Simulation summary

crystal	symmetry	case	functional	remark	result	experimental value
HfTiSe$_4$	P$\bar{4}$m2	2 GPa	PBE	-	cell volume per atom 22.2 Å³ per atom	-
ZrGe$_2$O$_6$	C222	in the unit cell of TiGe$_2$O$_6$	PBE	-	average distance from the Zr site to its 4 nearest neighbors 1.912 Å	-
Ga2AlAs2Sb	Imm2	-0.75% uniaxial strain along [100]	r2SCAN	-	first-shell Ga bond distance (max.) 2.602 Å; mean transverse strain ε$_{trans}$ 0.171 %	-
MgO	-	uniaxial strain ∥ [111]: -1.6%	LDA	without LO-TO splitting	maximum zone-center phonon frequency (no LO-TO splitting) 426 cm⁻¹	unstrained MgO (rocksalt, Fm-3m): highest zone-centre phonon = 396 cm⁻¹ (single crystal, 300 K, infrared spectroscopic ellipsometry)
Al$_2$PAs	R3m	-	r2SCAN+D4	-	conduction-band effective mass 0.32 m_e	-
PdNiSi2	Pmc21	-0.8% uniaxial strain along [100]	PBE	-	electronic density of states near the Fermi level (within about 0.2 eV) 0.281 states/eV per atom	-
Sr$_6$GaN$_5$	P6$_3$/mcm	+3% equibiaxial strain in (0001), other strain components zero	PBEsol	-	conduction-band effective mass 0.28 m_e	-
K$_2$O$_6$BrCl	R3m	-	HSEsol	-	theoretical smallest direct gap 5.831 eV	-